Computed values

1. Mg3B18C2 (R-3m, #166): r2SCAN ρ 2.61 g cm⁻³, crystal binding energy relative to isolated atoms 5.78 eV/atom
2. Ni5O8 (R-3m): r2SCAN+U shear modulus 75 GPa, Young's modulus 189 GPa
3. Ba4Mn6BiSbAs6 (Immm, #71): r2SCAN ρ 5.94 g cm⁻³, energy above the lowest-energy combination of other phases 26 meV atom⁻¹, crystal binding energy relative to isolated atoms 3.70 eV/atom, electronic density of states at the Fermi level N(EF) 0.04 per eV per atom
4. Al2HfSe5 (P2_1/m, #11): r2SCAN+rVV10 formation energy -1.17 eV/atom
5. Ni3Al3Ge4 (Im-3m): r2SCAN volume 14.7 Å3/atom
6. orthorhombic silver aluminate: r2SCAN formation energy -2.10 eV/atom
7. Cr2Nb8O7 (I4/mmm, #139): r2SCAN net spin moment 0.00 μB per atom
8. FeAlB4 (P6/mmm, #191): r2SCAN formation energy -0.06 eV/atom
9. AuGaTiS4 (P63mc): r2SCAN+rVV10 formation energy -0.82 eV/atom
10. 2H-WS2 (P63/mmc), (0001) surface: r2SCAN+rVV10 IP 5.53 eV [measured: WS2 (R3m): ionisation energy = 5.74 eV (film, 1 layer)]
11. CoRhBi2 (Pmm2, #25): r2SCAN+rVV10 shear modulus 17 GPa, Young's modulus 46 GPa
12. SrNb2 (Fd-3m, #227): r2SCAN site magnetic moment (max.) 0.77 μ_B, saturation magnetisation μ_0M_s 0.00 T, absolute spin polarisation at the Fermi level 0.00 %, E(lowest non-FM order) − E(FM) -9 meV per magnetic atom
13. Ni2ZnB2 (Cmmm): r2SCAN bulk modulus 200 GPa
14. Sr2AlS3 (P-31m, #162): r2SCAN net spin moment 0.00 μB per atom
15. CaNiN2 (Ibam, #72): r2SCAN (remark: the magnetic order is undecided) site magnetic moment (max.) 0.06 μ_B, saturation magnetisation μ_0M_s 0.00 T, absolute spin polarisation at the Fermi level 33 %, E(lowest non-FM order) − E(FM) 0.0 meV per magnetic atom
16. Sr2YbTaO6 (P2_1/c, #14): HSE06 theoretical smallest valence-to-conduction band separation at the same k-point 5.18 eV
17. Ni2Al3 (I4/mmm, #139): r2SCAN theoretical band gap Eg 0.00 eV
18. ScIr2 (Cmmm, #65): r2SCAN shear modulus 82 GPa, Young's modulus 219 GPa
19. MnCrBO4 (Pnma, #62): HSE06 formation energy -2.27 eV/atom
20. MnSiO3 (manganese metasilicate) (P2_1/c, #14): r2SCAN+U bulk modulus 83 GPa [measured: bulk modulus = 102 GPa (clinopyroxene P21/c)]
21. Na2CoAlO4 (P2/c), (10-1) surface, no spin: r2SCAN IP 4.03 eV
22. Mn2RuAl2Ge (P4/mmm, #123): r2SCAN net spin moment 0.00 μB per atom
23. RhCuZn2 (Fm-3m, #225), (110) surface plane: r2SCAN work function Φ 4.73 eV
24. Sb2SiTe5 (I4/mmm, #139): r2SCAN+rVV10 net spin moment 0.00 μB per atom